DFT results

With HSE, we obtain for the tetragonal NbV$_{4}$Mn$_{5}$ (101) surface (P4/mmm) (11.3 Å thin film) a density of states within about 0.2 eV of the Fermi level of 0.318 states/eV per atom.
With TM, we obtain for $\mathrm{In_{Al}}$ in tetragonal Pd$_{2}$CuAl$_{4}$ (P4/mmm) (1 in every 16 substituted) (remark: doubtful: it includes the strain energy of another functional's geometry) a substitution energy of 0.62 eV.
Calculations on $\mathrm{Ti_{Zr}}$ in trigonal Hf$_{3}$Zr$_{3}$FeBi$_{2}$ (P31m) (1 in every 9 substituted) with r2SCAN-L yield a density of states within about 0.4 eV of the Fermi level of 0.825 states/eV per atom.
With TPSSh, we obtain for Pb3SnS4 (P-1) a theoretical widest gap near the Fermi level of 0.570 eV and a theoretical gap between filled and empty levels of 0.570 eV.
With HSE, we obtain for tetragonal Hf$_{2}$CrIr (P4/mmm) a density of states within about 0.4 eV of the Fermi level of 0.404 states/eV per atom, a spin polarisation near the Fermi level of -61.67 %, a shear modulus (Hill average) of 87.84 GPa, a Young's modulus (Hill average) of 223.5 GPa, an elastic constant C11 of 244.2 GPa and an elastic constant C12 of 127.2 GPa.
With GGA-PBEsol, we obtain for Ca substituting for Sn in Cd2SnO4 (Pbam) (1 in 4) a substitution energy of 1.56 eV.
With MACE-MPA-0 (machine-learned potential), we obtain for BaSr3S4 (P63/mmc) an elastic constant C44 of 22.57 GPa, a highest zone-centre vibration of the computed cell of 271.0 cm⁻¹, an energy of mixing from BaS and SrS in the P63/mmc structure of 26.39 meV/atom, a Poisson's ratio (Hill average) of 0.265, a longitudinal speed of sound in a polycrystal of 4.591 km/s and a transverse speed of sound in a polycrystal of 2.598 km/s.
Calculations on rhombohedral MgCdSe$_{2}$ (R$\bar{3}$m) with GGA-PBEsol yield a volume of 21.3 Å³ per atom.
With optB88-vdW, we obtain for $\mathrm{Cd_{Mg}}$ in tetragonal Ba$_{2}$MgAu$_{3}$Zn$_{4}$ (P$\bar{4}$m2) (1 in every 4 substituted) a density of states within about 0.4 eV of the Fermi level of 0.491 states/eV per atom.
With r²SCAN, we obtain for the (100) surface of RhCu3 (I4/mmm) (7.3 Å film) a mean distance to the nearest neighbour of 2.525 Å, a distance between the film's outermost nuclei of 5.462 Å and a shortest distance between two atoms of 2.514 Å.
With r²SCAN, we obtain for $\mathrm{La_{Y}}$ (8-fold site) in hexagonal Y$_{5}$Ge$_{3}$ (P6$_{3}$/mcm) (1 in every 20 substituted) a substitution energy of 0.45 eV.
Calculations on $\mathrm{Si_{C}}$ (next to 2 Mo, 1 Ti and 3 Zr) in triclinic Zr$_{2}$TiMoC$_{4}$ (P$\bar{1}$) (1 in every 16 substituted) with r²SCAN yield a substitution energy of 2.29 eV.
Calculations on the (11-20) surface of Mg3Pd (P63/mmc) (11.5 Å film) with r²SCAN yield a mean distance to the nearest neighbour of 2.660 Å, a distance between the film's outermost nuclei of 9.468 Å and a shortest distance between two atoms of 2.513 Å.
With r2SCAN+rVV10, we obtain for the monoclinic Hf$_{2}$NiGeSi (010) surface (C2/m) (7.7 Å thin film) a density of states within about 0.2 eV of the Fermi level of 0.710 states/eV per atom.
With r2SCAN+SOC, we obtain for the hexagonal Ba$_{2}$SrAu$_{6}$ (10$\bar{1}$0) surface (P6/mmm) (7.1 Å thin film) a density of states within about 0.2 eV of the Fermi level of 0.278 states/eV per atom.
With r2SCAN+SOC, we obtain for $\mathrm{V_{Ba}}^{×}$ in cubic BaPt$_{4}$In (F$\bar{4}$3m) (simulation box of 24 atoms) a density of states within about 0.4 eV of the Fermi level of 0.619 states/eV per atom.
Calculations on the hexagonal VAl$_{5}$ (10$\bar{1}$0) surface (P6$_{3}$22) (12.6 Å thin film) with DFT-LDA (remark: doubtful: it includes the strain energy of another functional's geometry) yield a surface energy of 1.83 J/m².
Calculations on the monoclinic NaNiO$_{2}$ (010) surface (P2$_{1}$/c) (13.5 Å thin film) with GGA-PBEsol yield a surface energy of 1.08 J/m².
Calculations on the (100) surface of GaAl2N3 (I-4m2) (9.4 Å film) with HSE yield a theoretical smallest direct gap of 3.696 eV. As measured, GaAl2N3 (alloy, P63mc) has a band gap of 4.87 eV (film, optical transmittance and reflectance).
Calculations on triclinic Sc$_{4}$Mo$_{4}$B$_{3}$C$_{3}$ (P$\bar{1}$) with GGA-PBEsol yield an energy of formation of -0.36 eV per atom.
With GGA-PBEsol, we obtain for cubic PuRu (Pm$\bar{3}$m) (remark: doubtful) a volume of 18.3 Å³ per atom. Measurements on it find a volume of 19.03 Å³/atom (diffraction).
Calculations on the trigonal LaPbSbO$_{6}$ (11$\bar{2}$0) surface (P312) (5.5 Å thin film) with WC yield an ionization potential of 6.80 eV.
Calculations on a thin film exposing the (10$\bar{1}$0) face of Mg$_{5}$Cu (~9 Å thick ({11-20} of the parent hexagonal lattice), outermost Mg replaced by Ag) with optB88-vdW yield a theoretical band gap of 0.00 eV.
With HSE, we obtain for the rhombohedral Mg$_{4}$Cu$_{2}$Zn (0001) surface (R$\bar{3}$m) (21.1 Å thin film) (remark: doubtful: it includes the strain energy of another functional's geometry) a surface energy of 0.85 J/m².